{"formula": "K2TeSe2", "sg": "Cmc21", "xc": "r2SCAN+rVV10", "net magnetic moment μ [Bohr magnetons per atom]": 0.00}
{"formula": "HfTi4Ta", "sg": "P6/mmm", "xc": "DFT (r2SCAN)", "theoretical energy band gap [eV]": 0.00}
{"formula": "monoclinic TlFeS2", "sg": "C2/m", "xc": "DFT (r2SCAN)", "net magnetic moment μ [Bohr magnetons per atom]": 0.00}
{"formula": "Ni2H3AsO6", "sg": "Cm", "xc": "r2SCAN+rVV10", "net magnetic moment μ [Bohr magnetons per atom]": 0.00}
{"formula": "tetragonal Li3BiO4", "sg": "P42/mnm", "xc": "DFT (r2SCAN)", "effective mass of electrons [m₀]": 0.59}
{"formula": "C15 NaPt2", "xc": "DFT-PBEsol", "300 K nanowire resistivity for a square cross section 8 nm on a side [μΩ-cm]": 30.2}
{"formula": "hexagonal Hf3HgB4", "sg": "P-6m2", "xc": "DFT-PBEsol", "electron-phonon resistivity at 300 K [μΩ-cm]": 11.4}
{"formula": "hexagonal Zr5Tl3Sn", "sg": "P63/mcm", "xc": "DFT (r2SCAN)", "atomic volume [A^3/atom]": 22.8}
{"formula": "inverse spinel Mg2SnO4", "sg": "Imma", "xc": "hybrid DFT (HSE06)", "theoretical min. direct gap [eV]": 4.48}
{"formula": "MgNiZnSn", "sg": "F-43m", "xc": "DFT (r2SCAN)", "formation energy per atom [eV per atom]": 0.02}
{"formula": "tetragonal yttrium dicarbide", "sg": "I4/mmm", "xc": "r2SCAN+rVV10", "degree of current spin polarization (negative when minority-spin dominated) [%]": 0.0, "root-mean-square Fermi speed ⟨v_F²⟩^(1/2) [10⁵ m/s]": 10.04, "lowest intraband plasma frequency over all polarization directions [eV]": 6.43, "ρλ figure of merit [10⁻¹⁶ Ω m²]": 10.9, "ρλ along the best axis [10⁻¹⁶ Ω m²]": 8.9, "ρλ figure of merit along the least favorable axis [10⁻¹⁶ Ω m²]": 12.3}
{"formula": "cubic Y2TcH6", "sg": "Fm-3m", "xc": "DFT (r2SCAN)", "remark": "the magnetic order is undecided", "net magnetic moment μ [Bohr magnetons per atom]": 0.06}
{"formula": "TcO3F", "sg": "P-421m", "xc": "hybrid DFT (HSE06)", "theoretical min. direct gap [eV]": 3.83}
{"formula": "Ag3Co(CN)6", "sg": "P-31m", "xc": "DFT (r2SCAN)", "remark": "without LO-TO splitting", "top zone-centre optical mode [cm-1]": 2266, "experiment": "highest zone-centre phonon 2205 cm⁻¹ (80 K, Raman spectroscopy)"}
{"formula": "tetragonal Ag3In3Te4I4", "sg": "P-4", "xc": "r2SCAN+rVV10", "atomic volume [A^3/atom]": 36.3}
{"formula": "orthorhombic bismuth(III) chloride (BiCl3)", "sg": "Immm", "xc": "r2SCAN+D4", "m_h* along the lightest direction [m₀]": 0.20, "maximum eigenvalue of the hole effective-mass tensor [m₀]": 10.61, "energy separation between the highest and second-highest valence bands at the VBM k-point [eV]": 0.94, "average in-plane hole effective mass [m₀]": 0.38}